Compound, Symmetry, System, Functional, Volume [Å^3/atom], measured
orthorhombic HfBeB4, Cmmm, -, r²SCAN+rVV10, 8.4, -
scheelite-type barium tungsten oxide, I41/a, -, DFT-HSE06, 17.0, -
orthorhombic MgZnO2, Pmc21, -, r²SCAN+rVV10, 11.7, -
SbTe, Fm-3m, -, r²SCAN+rVV10, 30.8, -
orthorhombic Sc2SeS2, Fddd, -, r²SCAN+rVV10, 22.0, -
Li2CaSiO4, I-42m, -, r²SCAN+rVV10, 10.1, volume = 10.33 Å³/atom (diffraction)
orthorhombic Tb2In3Pb3, Pmmm, -, r²SCAN+rVV10, 26.1, -
ScMo, Fd-3m, -, DFT-r2SCAN, 18.1, -
cubic ScCu3, Pm-3m, -, DFT-r2SCAN, 14.3, -
triclinic PbMg7Al8O8N8, P1, -, DFT-HSE06, 11.4, -
tetragonal CaPrAlO4, I4mm, -, DFT-r2SCAN, 11.9, -
WGa31Sb8As24, R3m, -, r²SCAN+rVV10, 24.0, -
Ga8Al8As8P7N, P1, -, HSEsol, 20.5, -
Sr3GdRhO6, R-3c, -, DFT-r2SCAN, 14.4, -
monoclinic Nb18Si6C5S, C2/m, treated as non-magnetic, DFT-r2SCAN, 14.8, -
orthorhombic Gd(SeO3)Cl, Pnma, -, DFT-r2SCAN, 19.2, -
ZrS, P63/mmc, -, r²SCAN+rVV10, 17.6, ZrS (P4/nmm): volume = 19.88 Å³/atom (diffraction)
Ti2SnO6, P42/mnm, -, r²SCAN+rVV10, 10.9, -
orthorhombic LaFeNi8Ge4, Fmm2, -, DFT-r2SCAN, 13.3, -
orthorhombic Ta2NbB4, Immm, -, DFT-r2SCAN, 10.4, -
rhombohedral Sb3AsTe3, R3m, -, DFT-r2SCAN, 31.4, -
monoclinic Li2Ni3AlO6, C2, -, DFT-r2SCAN, 8.5, -
Zr5Sb3, P63/mcm, -, r²SCAN+rVV10, 22.4, -
rhombohedral Ba2PdGa, R3m, -, optB86b-vdW, 36.8, -
orthorhombic Tc2FeSn3, Cmmm, -, DFT-r2SCAN, 19.9, -
tetragonal Hf3Tc2In, P4/mmm, -, DFT-r2SCAN, 18.8, -
Li4Mn3O7, P-1, -, r²SCAN+U, 8.9, -
orthorhombic Ti2ZnGa3, Cmmm, -, DFT-r2SCAN, 15.2, -
orthorhombic PdAg2Se, Cmcm, -, DFT-r2SCAN, 18.5, -
monoclinic Bi2MgTiO6 (bismuth magnesium titanate), Pc, -, r²SCAN+rVV10, 12.2, -
tetragonal CeCo2Ge2, I4/mmm, treated as non-magnetic, DFT-r2SCAN, 16.0, -
hexagonal NaPd6Sn4, P-6m2, -, DFT-r2SCAN, 19.1, -